Calculated properties

1. SnTe (tin monotelluride) (P63/mmc), initially NiAs-type: OFR2 density of states within about 0.2 eV of the Fermi level 0.161 states/eV per atom, mean Fermi velocity 5.542 10⁵ m/s
2. Sc3In3SnSe8 (R-3m), 1 GPa: HSE06 density of states within about 0.4 eV of the Fermi level 0.120 states/eV per atom
3. V2SnO6 (C2/c): vdW-DF computed smallest direct gap 0.498 eV
4. Fe5Pd6Ge (Immm): PET-OMat-S (machine-learned potential) shear modulus (Hill average) 57.85 GPa, Young's modulus (Hill average) 152.4 GPa, Poisson's ratio (Hill average) 0.317, longitudinal speed of sound in a polycrystal 4.709 km/s, transverse speed of sound in a polycrystal 2.436 km/s, elastic Debye temperature 336.4 K
5. 8H-silicon carbide, (11-20) biaxial strain, ε = -1.6%: LDA mean electron effective mass 0.38 m_e; vs measured: unstrained SiC (phase not stated): electron mass = 0.6 m_e
6. Mg3Pt4Al (I4/mmm): HSE06 volume 15 Å³/atom
7. C12H12N2Te2 (P-1), 4 GPa: HSE06+D3(BJ) volume 9 Å³/atom; vs measured: C12H12N2Te2 (P-1) at ambient pressure: volume = 11.63 Å³/atom (93 K, diffraction)
8. cinnabar (mercuric sulfide): PET-MAD-S 1.6+D3(BJ) (machine-learned potential) volume 24 Å³/atom; vs measured: volume = 23.55 Å³/atom (diffraction)
9. V2MoIr9 (P4/mmm): HSEsol density of states within about 0.4 eV of the Fermi level 0.449 states/eV per atom
10. Ga3PNSb (P3m1): LDA formation energy -0.1 eV/atom
11. LiTaO2 (P-6m2): PBEsol volume 10 Å³/atom
12. ordered Ga0.875Al0.125Se0.625S0.375 (P3m1), +4.5% [1-100]/[11-20] shear strain: BEEF-vdW computed smallest direct gap 1.406 eV
13. HfZrPt2AlBi (I-4): r²SCAN mean electron effective mass 0.69 m_e
14. Ag2In2GaSn3 (C222), +2% biaxial strain in the (100) plane, other dimensions held: r²SCAN (remark: doubtful: the k-mesh, or the interpolation on it, may be too coarse) energy relative to the unstrained cell 6.175 meV/atom, mean in-plane stress, positive in tension 2.011 GPa
15. ordered W1.5Mo0.5CuAl5 (P4/mmm), (001) biaxial strain, ε = +0.5%: PBEsol+DMFT largest lasting moment of a d shell in the paramagnet 0.104 μB, largest instantaneous moment of a d shell 1.685 μB, mass enhancement of the quasiparticles 1.028
16. InB3N4 (Amm2), (010) biaxial strain, ε = +0.75%: r²SCAN volume 10 Å³/atom
17. Ba2ZnO3 (Immm): MGGAC (remark: doubtful) hole mass (harmonic mean over directions) 1.704 m_e
18. ordered NiZr0.5Ti0.5 (C2/m), 7.5 GPa: LDA density of states within about 0.2 eV of the Fermi level 0.645 states/eV per atom
19. SnZn2F6 (P-62m): PBEsol mean electron effective mass 0.48 m_e
20. Ti2CrN3 (I4/mmm), (001) biaxial strain, ε = -2.25%: HSE06 largest spin moment on one atom 2.364 μB
21. C6H8N3O5Re (P-1): DD-RSH-CAM computed band gap 6.1 eV
22. NaAu3ZrSe2S2 (Cmm2): r2SCAN+SOC hole mass (harmonic mean over directions) 0.585 m_e
23. Ta5S8 (C2/m), 1.5 GPa: r2SCAN+D3(BJ) computed band gap 0.0 eV
24. TiNb2Pt4Al (R-3m), fixed TiNb2Ru4Al cell: PBEsol+DMFT largest lasting moment of a d shell in the paramagnet 0.231 μB, largest instantaneous moment of a d shell 1.730 μB, mass enhancement of the quasiparticles 1.135